DFT results

When monoclinic InGa3Al2P6 (space group Cm) is calculated with r2SCAN meta-GGA (remark: doubtful), the conduction-band effective mass is 0.24 mₑ.
We ran DFT (PBEsol) on hexagonal aluminum diboride (space group P6/mmm) and found that its volume per atom is 8.5 Å^3/atom.
When trigonal TaMo2N3 (space group P-3m1) (-1.5% biaxial strain in the (10-10) plane) is calculated with DFT (PBE), the mean density of states in a window of roughly ±0.4 eV centred on EF is 0.404 states/eV per atom.
We ran PBE+D3(BJ) on triclinic Re3S4Cl (space group P-1) (-3% biaxial strain in the (001) plane) and found that its volume per atom is 19.4 Å^3/atom.
When a 2D form of ZrSSe (on the lattice of PtSSe) is calculated with rSCAN, the VBM depth below vacuum is 5.93 eV.
We ran r2SCAN meta-GGA on HfTiN2 (space group C2/m) and found that its crystallographic density Dx is 9.964 g/cm3, its average nearest-neighbor distance is 2.170 Å, its cell length a is 11.79 Å, its lattice constant b is 3.047 Å, its lattice constant c is 5.259 Å and its angle β between the conventional lattice vectors a and c is 116.2 degrees.
When CdGeNSb (space group P3m1) (on the lattice of CdTiNSb) is calculated with PET-OMat-S (machine-learned potential) (remark: without LO-TO splitting), the highest-frequency Γ mode without LO–TO splitting is 626 cm^-1.
In experiments on LaAlO3 (amorphous), the band gap is 5.6 eV. When cubic LaAlO3 (space group Pm-3m) is calculated with GW (G₀W₀@PBEsol), the theoretical electronic band gap is 4.87 eV.
When Sr2ZrPbO6 (space group P4/mmm) is calculated with r2SCAN meta-GGA, the enthalpy of formation is -2.69 eV atom⁻¹.
Measurements on MgCl2 (R-3m) find a volume of 21.88 Å³/atom (diffraction). We ran DFT-LDA on alpha-magnesium dichloride and found that its volume per atom is 20.9 Å^3/atom.
When orthorhombic Sc2AlInN4 (space group Pmm2) (-2.4% biaxial strain in the (001) plane, other dimensions held) is calculated with SevenNet-l3i5 (machine-learned potential), the strain energy is 19.89 meV per atom and the mean in-plane stress (negative in compression) is -12.40 GPa.
When Ge2SbAsTe5 (space group P3m1) is calculated with DFT-LDA (remark: doubtful: it includes the strain energy of another functional's geometry), the enthalpy of formation is -0.06 eV atom⁻¹.